{"formula": "Tl₂CdNp₃O₁₂", "sg": "C2/m", "xc": "r2SCAN+U", "energy above hull [meV/atom]": 125, "density [g/cm³]": 7.00}
{"formula": "Pd₄AuBi", "sg": "C2/m", "xc": "DFT (r2SCAN)", "permittivity at 633 nm (ε1)": -7.3, "permittivity at 633 nm (ε2)": 21}
{"formula": "TiIrIn", "sg": "C2/m", "xc": "DFT (r2SCAN)", "electrons per atom (filled shells, In 5p)": 2.1, "band centre from the Fermi level (filled shells, In 5p) [eV]": -3.16}
{"formula": "KCdICl₂", "sg": "Cmcm", "xc": "r2SCAN+rVV10 shifted to the HSE06 gap", "refractive index at long wavelengths": 1.90, "electronic permittivity": 3.62, "refractive index at 589 nm": 1.96, "birefringence at long wavelengths": 0.062, "birefringence at 589 nm": 0.087, "Abbe number": 20}
{"formula": "W₁₇O₄₇", "sg": "P2/m", "xc": "r2SCAN+U", "volume [Å³ per atom]": 13.6, "experiment": "volume 13.41 Å³/atom (diffraction)"}
{"formula": "KBa₂IO₆", "sg": "R-3", "xc": "DFT (r2SCAN)", "hole mass (in the ab plane) [m_e]": 4.3, "hole mass (along c) [m_e]": 4.0}
{"formula": "CaGe₃S₄", "sg": "Cmcm", "xc": "DFT (r2SCAN)", "r2SCAN gap without the coupling [eV]": 0.79}
{"formula": "CsFeO₄", "sg": "Pnma", "xc": "hybrid DFT (HSE06)", "sizes of the largest moments within atomic spheres (Fe) [μB]": 0.81, "sizes of the largest moments within atomic spheres (O) [μB]": 0.22}